α-cristobalite-like carbon dioxide (P4₁2₁2)
functional: PBEsol
energy of formation: -1.0 eV per atom

Zn₂MgO₃ (P3m1), neutral O-site vacancy (site 1 of 6), 36-atom cell, from the pure elements
functional: LDA
remark: doubtful: it includes the strain energy of another functional's geometry
defect formation energy: 6.1 eV

HfSTe (P-6m2), Sb replacing S, 1 in 8
functional: PBE+D3(BJ)
density of states within about 0.4 eV of the Fermi level: 0.449 states/eV per atom

Al₃NiRhIr (P4mm)
functional: PBE
bulk modulus: 193 GPa

Ca₃Ba₃K₂ (R3m)
functional: PET-OMAD-S (machine-learned potential)
energy of formation: 0.1 eV per atom

rock-salt magnesium monoxide, (110) face, 6.0 Å film
functional: PBE
remark: doubtful: it includes the strain energy of another functional's geometry
surface energy: 2.1 J/m²
experimental value: MgO (Fm-3m): surface energy 1.2 J/m² (experimental)

ZrSe₂ (zirconium(IV) selenide), Hf replacing Zr in a sheet, 1 in 12
functional: PBEsol
substitution energy: 0.1 eV

BiSbSe₂Te (R3m), 2D slab, 1 layer
functional: revPBE+D3(BJ)
calculated smallest direct gap: 1.251 eV
experimental value: bulk BiSbSe2Te (tetradymite solid solution, R-3m): band gap 0.3 eV (77 K, scanning tunneling spectroscopy)

PbSbAsO₆ (P312), (11-20) face, 10.4 Å film
functional: vdW-DF
ionization potential: 7.3 eV

In₄PAs₂Sb (R3m), neutral As-site vacancy (site 2 of 2), 32-atom cell, from the pure elements
functional: rSCAN
remark: doubtful: it includes the strain energy of another functional's geometry
defect formation energy: 2.8 eV

InGa2P3 (P63mc), neutral Ga vacancy (site 1 of 2), 36-atom cell, from the pure elements
functional: r2SCAN
defect formation energy: 4.7 eV

SnGe₂ (Imm2)
functional: PBE+D3
volume: 28 Å³ per atom

GaIn₃Se₃S (P3m1)
functional: rVV10
calculated gap between filled and empty levels: 0.090 eV

BiCl₂F (P4/mmm)
functional: PBEsol
volume: 32 Å³ per atom

LaCuGa3 (I4mm), neutral Ga-on-Cu antisite, 25-atom cell, from the pure elements
functional: PET-OMAD-S (machine-learned potential)
defect formation energy: 0.1 eV

Ta₃Ge₅Si (C2)
functional: PBEsol
volume: 16 Å³ per atom

ZrNb3C4 (R-3m), neutral Nb vacancy (site 1 of 2), 32-atom cell
functional: PBE
density of states within about 0.4 eV of the Fermi level: 0.304 states/eV per atom

chalcopyrite zinc silicon diphosphide, (110) face, 17.2 Å film
functional: TPSS
remark: doubtful: it includes the strain energy of another functional's geometry
surface energy: 0.8 J/m²

NiIrGeSi (Pmn2₁), (100) face, 3.5 Å film
functional: WC
density of states within about 0.2 eV of the Fermi level: 0.557 states/eV per atom

HfZr3Se8 (C222)
functional: r2SCAN
volume: 27 Å³ per atom

PdTe (palladium monotelluride) (P4₂/m), neutral Te-site vacancy, 32-atom cell, Te-rich
functional: PBEsol
defect formation energy: 2.4 eV

HgMgS₂ (R3m), neutral Mg-site vacancy, 28-atom cell
functional: HSEsol
calculated widest gap near the Fermi level: 1.302 eV
calculated gap between filled and empty levels: 0.292 eV
net spin moment of the cell: 2 μB
largest spin moment on one atom: 0.164 μB

HfTi2N3 (P2/m)
functional: r2SCAN
density of states within about 0.4 eV of the Fermi level: 0.399 states/eV per atom

6R-calcium disilicide (R-3m)
functional: PBEsol
density of states within about 0.4 eV of the Fermi level: 0.195 states/eV per atom

GeS (germanium(II) sulfide) (R3m)
functional: MACE-MPA-0 (machine-learned potential)
highest zone-centre vibration of the computed cell: 201.8 cm⁻¹

KRbBr₂ (P4/mmm)
functional: r2SCAN
volume: 33 Å³ per atom

ScIn2Al2GaN6 (Cm)
functional: rev-vdW-DF2
hole mass (harmonic mean over directions): 0.914 m_e

Al₂PAs (Pmn2₁), (110) face, 13.6 Å film
functional: PBEsol
electron affinity: 4.0 eV

face-centered cubic elemental ruthenium, (001) face, 15.2 Å film
functional: PBE
surface energy: 3.0 J/m²

Pt₂GeSi (P2₁/c), (001) face, 11.0 Å film
functional: r2SCAN+rVV10
work function: 5.0 eV

Cd₄ZnS₄Te (I-4m2)
functional: AM05
energy of formation: -0.5 eV per atom

LiZnPS₄ (lithium zinc thiophosphate) (I-4), Sn replacing P, 1 in 5
functional: r2SCAN
remark: doubtful
substitution energy: 1.5 eV